{"compound": "Sr2Zn4AlInSi2", "space_group": "C2", "method": "HSE", "V/N [Å^3/atom]": 21}
{"compound": "Pd-Ga-Sn compound PdGaSn", "space_group": "F-43m", "method": "HSE", "V/N [Å^3/atom]": 20}
{"compound": "Rb2Ca2SbBi", "space_group": "P4mm", "system": "+1.5% uniaxial deformation along [100]", "method": "GGA-PBEsol", "V/N [Å^3/atom]": 41}
{"compound": "titanium platinum nitride (Ti2PtN)", "space_group": "R-3m", "method": "HSE", "V/N [Å^3/atom]": 13}
{"compound": "Ag2HgSiS2Se2", "space_group": "C2", "method": "r²SCAN", "V/N [Å^3/atom]": 24}
{"compound": "double perovskite Sr2AlTaO6", "space_group": "Fm-3m", "method": "GAM", "V/N [Å^3/atom]": 12}
{"compound": "InGa4P2Sb3", "space_group": "I-4m2", "method": "GGA-PBEsol", "V/N [Å^3/atom]": 26}
{"compound": "tungsten platinum molybdenum sulfide (WPtMo2S8)", "space_group": "P-6m2", "method": "LDA", "V/N [Å^3/atom]": 17}
{"compound": "Pb2SeTe", "space_group": "R-3m", "method": "HSE", "V/N [Å^3/atom]": 32}
{"compound": "TiMoGeC3", "space_group": "P3m1", "method": "r²SCAN", "V/N [Å^3/atom]": 13}
{"compound": "YMgAl", "space_group": "Imma", "method": "OFR2", "V/N [Å^3/atom]": 22}
{"compound": "TiSi4C5", "space_group": "I-4", "method": "WC", "V/N [Å^3/atom]": 11}
{"compound": "MnZnP2O7", "space_group": "C2", "method": "HISS", "V/N [Å^3/atom]": 11}
{"compound": "scandium yttrium nitride (Sc2YN3)", "space_group": "Pmmn", "method": "r²SCAN", "V/N [Å^3/atom]": 13}
{"compound": "Ga2PSb", "space_group": "I-42d", "method": "PET-OMat-S (machine-learned potential)", "V/N [Å^3/atom]": 25}
{"compound": "RbNaZn2As2", "space_group": "P-3m1", "method": "GGA-PBEsol", "V/N [Å^3/atom]": 24}
{"compound": "Mn2N", "space_group": "P63/mmc", "system": "+3.6% biaxial strain in the (0001) plane", "method": "OFR2", "V/N [Å^3/atom]": 9}
{"compound": "Ti-Ir-Pt-Au compound TiIrPtAu", "space_group": "Pmmm", "method": "optB88-vdW", "V/N [Å^3/atom]": 16}
{"compound": "nickel tungsten fluoride (NiWF6)", "space_group": "R-3", "method": "GGA-PBEsol", "remark": "doubtful", "V/N [Å^3/atom]": 13}
{"compound": "barium chromium nickel arsenide (BaCrNiAs2)", "space_group": "I-4m2", "system": "pressure: 12 GPa", "method": "GGA-PBEsol", "V/N [Å^3/atom]": 18}
{"compound": "Al3BP3As", "space_group": "Pmm2", "system": "(001)-plane biaxial strain: +0.75%", "method": "MACE-MPA-0 (machine-learned potential)", "V/N [Å^3/atom]": 19}
{"compound": "CMo2", "space_group": "P-3m1", "system": "(10-10)-plane biaxial strain: +1.5%", "method": "r²SCAN", "V/N [Å^3/atom]": 13}
{"compound": "AlAsSiSe", "space_group": "P3m1", "system": "-1% uniaxial deformation along [11-20]", "method": "LDA", "V/N [Å^3/atom]": 23}
{"compound": "Re-Pt compound RePt2", "space_group": "Cmcm", "method": "GGA-PBEsol", "V/N [Å^3/atom]": 15}
{"compound": "Ti2SiGe", "space_group": "Amm2", "method": "optB88-vdW", "V/N [Å^3/atom]": 16}
{"compound": "Cs2MoOF5", "space_group": "I4mm", "method": "CHGNet 0.3.0 (machine-learned potential)", "V/N [Å^3/atom]": 23}
{"compound": "PdNiIn2", "space_group": "Fm-3m", "method": "OFR2", "V/N [Å^3/atom]": 16}
{"compound": "germanium(II) iodide (GeI2)", "space_group": "R-3m", "method": "rev-vdW-DF2", "V/N [Å^3/atom]": 36, "expt.": "GeI2 (P-6m2): volume = 32.94 Å³/atom (diffraction)"}
{"compound": "Co-Ni-Ag-Al compound CoNiAgAl", "space_group": "Pmm2", "method": "MS-B86bl", "V/N [Å^3/atom]": 13}
{"compound": "Ti-Al compound TiAl2", "space_group": "P6/mmm", "method": "rSCAN", "V/N [Å^3/atom]": 16, "expt.": "TiAl2 (Cmmm): volume = 16.09 Å³/atom (diffraction)"}
{"compound": "magnesium zinc oxide (Mg3Zn2O5)", "space_group": "C2/m", "system": "(010)-plane biaxial strain: +1.5%", "method": "r²SCAN", "V/N [Å^3/atom]": 10}
{"compound": "AsTe3", "space_group": "P4/mmm", "method": "N12", "V/N [Å^3/atom]": 28}